[r²SCAN+rVV10] CrPSe4 (space group C2/m): cell volume per atom = 21.4 Å3/atom
[DFT-PBEsol] HfGe3O8 (space group P-1, triclinic), 41% unlike-species pairs, P-1 ordering: cell volume per atom = 10.0 Å3/atom
[PET-MAD-S 1.6+D3(BJ) (machine-learned potential)] C11H15CuCl2N2O2 (space group P1), at 2 GPa: cell volume per atom = 8.7 Å3/atom
[MACE-MPA-0 (machine-learned potential)] Mn3CrCoGe3 (space group P6_322, hexagonal): cell volume per atom = 13.5 Å3/atom
[DFT-PBEsol] ZrTaCr2C4 (space group R-3m, rhombohedral): cell volume per atom = 10.1 Å3/atom
[hybrid DFT (HSE06)] infinite-layer SrCuO2 (space group P4/mmm), -1.2% biaxial strain in the (100) plane: cell volume per atom = 13.0 Å3/atom
[DFT (r2SCAN)] ordered Cs0.5Rb0.5O (space group C2, monoclinic), 62% unlike-species pairs, C2 ordering: cell volume per atom = 24.3 Å3/atom
[r²SCAN-L] Na2UF6 (space group Immm): cell volume per atom = 13.7 Å3/atom [measured: Na2UF6 (P3): volume 13.01 Å³/atom (diffraction)]